Calculated properties

Cu2AlBSe4 [I-4, No. 82]; r²SCAN (remark: without LO-TO splitting); maximum zone-center phonon frequency (no LO-TO splitting): 542 cm^-1
In2Al5As4Sb3 [R3m, No. 160], same cell size and shape as Ga2Al5As4Sb3; GGA-PBEsol (remark: without LO-TO splitting); maximum zone-center phonon frequency (no LO-TO splitting): 388 cm^-1
indium aluminum arsenide InAl3As4 [Pmm2, No. 25]; GGA-PBEsol (remark: without LO-TO splitting); maximum zone-center phonon frequency (no LO-TO splitting): 369 cm^-1
In2Ga2AsSb3 [Pmm2, No. 25], biaxially strained by -1% in the (100) plane; GGA-PBEsol (remark: without LO-TO splitting); maximum zone-center phonon frequency (no LO-TO splitting): 220 cm^-1
Ge2S3Te [Pmn21, No. 31], same cell size and shape as Sn2S3Te; r2SCAN+rVV10 (remark: without LO-TO splitting); maximum zone-center phonon frequency (no LO-TO splitting): 320 cm^-1
NbW4 [I4/m]; HISS (remark: without LO-TO splitting); maximum zone-center phonon frequency (no LO-TO splitting): 278 cm^-1
C15 NbCo2 [Fd-3m]; MACE-MPA-0 (machine-learned potential) (remark: without LO-TO splitting); maximum zone-center phonon frequency (no LO-TO splitting): 314 cm^-1
SiS2 [P3221, No. 154]; HSE (remark: without LO-TO splitting); maximum zone-center phonon frequency (no LO-TO splitting): 554 cm^-1; vs lab value: SiS2 (bulk chain structure of edge-sharing tetrahedra, Ibam): highest zone-centre phonon = 630 cm⁻¹ (Raman)
strontium silver oxide SrAgO2 [P4/mmm, No. 123], +1.6% [001] uniaxial strain, lateral dimensions fixed; r²SCAN (remark: without LO-TO splitting); maximum zone-center phonon frequency (no LO-TO splitting): 561 cm^-1
ZnAl2SeTe3 [P1, No. 1], -2.25% [001] uniaxial strain, lateral dimensions fixed; GGA-PBEsol (remark: without LO-TO splitting); maximum zone-center phonon frequency (no LO-TO splitting): 350 cm^-1
francium gallium bismuth oxide Fr2Ga2Bi2O [C2/m, No. 12]; GGA-PBEsol (remark: without LO-TO splitting); maximum zone-center phonon frequency (no LO-TO splitting): 595 cm^-1
Ba3BSbO3 [P63/mmc]; PET-OMat-S (machine-learned potential) (remark: without LO-TO splitting); maximum zone-center phonon frequency (no LO-TO splitting): 1143 cm^-1
hcp Ag, under +6.75% shear between [0001] and [11-20]; EAM (force field) (remark: without LO-TO splitting); maximum zone-center phonon frequency (no LO-TO splitting): 177 cm^-1
nickel titanium germanide Ni4TiGe3 [Im-3m, No. 229]; GGA-PBEsol (remark: without LO-TO splitting); maximum zone-center phonon frequency (no LO-TO splitting): 263 cm^-1
CsLiMgS2 [C2/m]; HSE (remark: without LO-TO splitting); maximum zone-center phonon frequency (no LO-TO splitting): 414 cm^-1
BeIn2SnAs2P2 [C2], at 1 GPa; GGA-PBEsol (remark: without LO-TO splitting); maximum zone-center phonon frequency (no LO-TO splitting): 556 cm^-1
gamma-Ge3N4 [Fd-3m], -1.5% uniaxial strain along [111]; r²SCAN (remark: without LO-TO splitting); maximum zone-center phonon frequency (no LO-TO splitting): 869 cm^-1; vs lab value: unstrained Ge3N4 (Fd-3m): highest zone-centre phonon = 856 cm⁻¹ (powder, Raman spectroscopy)
aluminum nitride AlN [R3m, No. 160]; r²SCAN (remark: without LO-TO splitting); maximum zone-center phonon frequency (no LO-TO splitting): 876 cm^-1; vs lab value: AlN (F-43m): highest zone-centre phonon = 646 cm⁻¹ (film, infrared spectroscopic ellipsometry)
indium gallium aluminum arsenide In3Ga2AlAs6 [P-4m2, No. 115]; r²SCAN (remark: without LO-TO splitting); maximum zone-center phonon frequency (no LO-TO splitting): 363 cm^-1
T′-La2CuO4 [I4/mmm, No. 139], +3% equibiaxial strain in (110), other strain components zero; r²SCAN (remark: without LO-TO splitting); maximum zone-center phonon frequency (no LO-TO splitting): 466 cm^-1; vs lab value: unstrained La2CuO4 (Cmce): highest zone-centre phonon = 684 cm⁻¹ (10 K, infrared reflectance with Kramers-Kronig analysis)
pyrite PdSe2, under 8 GPa pressure; SG4 (remark: without LO-TO splitting); maximum zone-center phonon frequency (no LO-TO splitting): 228 cm^-1; vs lab value: PdSe2 (orthorhombic puckered pentagonal layered, Pbca) at ambient pressure: highest zone-centre phonon = 271.5 cm⁻¹ (300 K, Raman)
Si2Ge3C [Imm2, No. 44]; r²SCAN (remark: without LO-TO splitting); maximum zone-center phonon frequency (no LO-TO splitting): 651 cm^-1
MoVP [P-62m]; GGA-PBEsol (remark: without LO-TO splitting); maximum zone-center phonon frequency (no LO-TO splitting): 474 cm^-1
Zn-Al compound Zn2Al [C2/m, No. 12]; GGA-PBEsol (remark: without LO-TO splitting); maximum zone-center phonon frequency (no LO-TO splitting): 278 cm^-1
Pd-Cu compound PdCu [C2/m, No. 12]; r²SCAN (remark: without LO-TO splitting); maximum zone-center phonon frequency (no LO-TO splitting): 242 cm^-1
ε-Hf3N2, under 4.5 GPa pressure; GGA-PBEsol (remark: without LO-TO splitting); maximum zone-center phonon frequency (no LO-TO splitting): 523 cm^-1
nickel germanide Ni2Ge [P63/mmc, No. 194], biaxially strained by -2% in the (0001) plane; PET-OMat-S (machine-learned potential) (remark: without LO-TO splitting); maximum zone-center phonon frequency (no LO-TO splitting): 325 cm^-1
CsRb2TaPo4 [I-42m, No. 121]; r²SCAN (remark: without LO-TO splitting); maximum zone-center phonon frequency (no LO-TO splitting): 178 cm^-1
Cs2Mg2PBi [P4mm, No. 99]; PET-MAD-S 1.6 (machine-learned potential) (remark: without LO-TO splitting); maximum zone-center phonon frequency (no LO-TO splitting): 285 cm^-1
Hf-Cu compound HfCu3 [Pm-3m, No. 221]; r²SCAN (remark: without LO-TO splitting); maximum zone-center phonon frequency (no LO-TO splitting): 179 cm^-1
L10 CoPt, +2.4% uniaxial deformation along [110]; GGA-PBEsol (remark: without LO-TO splitting); maximum zone-center phonon frequency (no LO-TO splitting): 222 cm^-1
Na-Au-Zn-Sn compound NaAuZn2Sn [I4mm, No. 107], same cell size and shape as SrAuZn2Sn; GGA-PBEsol (remark: without LO-TO splitting); maximum zone-center phonon frequency (no LO-TO splitting): 157 cm^-1